First-principles data

cubic Cu4I3Cl in No. 215 by B3LYP => calculated Eg 2.8 eV
rhombohedral AlBP2 in No. 160 by LDA => calculated Eg 0.4 eV
BN in P-6m2, -3% biaxial strain in the (0001) plane by GW (G0W0@PBE) => calculated Eg 6.2 eV [experimental value: unstrained BN (P-6m2): optical gap = 6.04 eV (deep-UV cryogenic micro-photoluminescence of the exciton)]
cubic YP in No. 225 by HSE06 => calculated Eg 0.0 eV [experimental value: band gap = 1.0 eV]
fcc Cu, at 6 GPa by SCAN => calculated Eg 0.0 eV [experimental value: Cu (Fm-3m) at ambient pressure: band gap = 0 eV (a metal, no gap)]
rutile SnO2 by GW (G0W0@PBE) => calculated Eg 2.4 eV [experimental value: band gap = 3.5 eV (approximate)]
trigonal ZnCdSSe in No. 156 by HSEsol => calculated Eg 2.2 eV [experimental value: Cd0.5Zn0.5S0.5Se0.5 (wurtzite, P63mc): band gap = 2.45 eV (film, 300 K, optical transmission)]
zinc-blende AlSb by GW (G0W0@PBE) => calculated Eg 1.6 eV [experimental value: band gap = 1.65 eV (zincblende)]
rhombohedral AlLaO3 by HSE06@PBE => calculated Eg 6.0 eV [experimental value: band gap = 5.6 eV (single crystal, optical measurement)]
trigonal AlScNAs in No. 156, on the lattice of GaAlNAs by PW91 (remark: doubtful: the gap is so narrow that the bands may be crossed or inverted) => calculated Eg 0.1 eV
tetragonal Cd2STe in No. 115 by HSE06 => calculated Eg 1.4 eV
tetragonal Pd2HfSi2 in No. 139 by PBEsol => calculated Eg 0.0 eV
CaF2-type Al2Pt, at 4.5 GPa by r2SCAN => calculated Eg 0.0 eV [experimental value: Al2Pt (Fm-3m) at ambient pressure: band gap = 0 eV (a metal, no gap)]
cubic BaLiF3 in No. 221, at 8 GPa by GW (G0W0@PBE) => calculated Eg 10.0 eV [experimental value: BaLiF3 (Pm-3m) at ambient pressure: optical gap = 10.08 eV (single crystal, VUV absorption edge)]
TiO2-II in No. 60 by HSE06 => calculated Eg 4.1 eV [experimental value: TiO2 (Pbcn): band gap = 3.18 eV (powder, nanostructure, valence-loss EELS and UV-VIS diffuse reflectance)]
zinc-blende AlP in F-43m, at 0.5 GPa by HSE06 => calculated Eg 2.4 eV [experimental value: AlP (cubic, F-43m) at ambient pressure: band gap = 2.4 eV (298 K)]
tetragonal B3N2P in No. 119 by GW (G0W0@PBEsol) => calculated Eg 2.1 eV
2H-SnS2 in No. 164, -1% biaxial strain in the (0001) plane by HSE06 => calculated Eg 2.0 eV [experimental value: unstrained SnS2 (CdI2 type, P-3m1): band gap = 2.22 eV (single crystal, 300 K, indirect, allowed transitions, optical absorption)]
6H-SiC in No. 186, +1.6% biaxial strain in the (11-20) plane by PBE => calculated Eg 1.8 eV [experimental value: unstrained SiC (α (mainly 6H), P63mc): band gap = 2.86 eV (298 K)]
rhombohedral GaInN2 in No. 160 by LDA => calculated Eg 0.3 eV [experimental value: In0.5Ga0.5N (alloy, wurtzite, P63mc): band gap = 1.75 eV (film, 295 K, optical absorption)]
orthorhombic InI in No. 63, at 1 GPa by GLLB-SC => calculated Eg 1.3 eV
rock-salt NaCl, -0.8% uniaxial strain along [110] by GW (G0W0@PBE) => calculated Eg 8.1 eV [experimental value: unstrained NaCl (Fm-3m): band gap = 8.6 eV (298 K)]
rock-salt RbCl in No. 225 by LDA => calculated Eg 4.9 eV [experimental value: band gap = 8.5 eV (NaCl structure)]
B2 CsBr, at 8 GPa by GW (G0W0@PBE) => calculated Eg 6.1 eV [experimental value: CsBr (Pm-3m) at ambient pressure: band gap = 7.3 eV]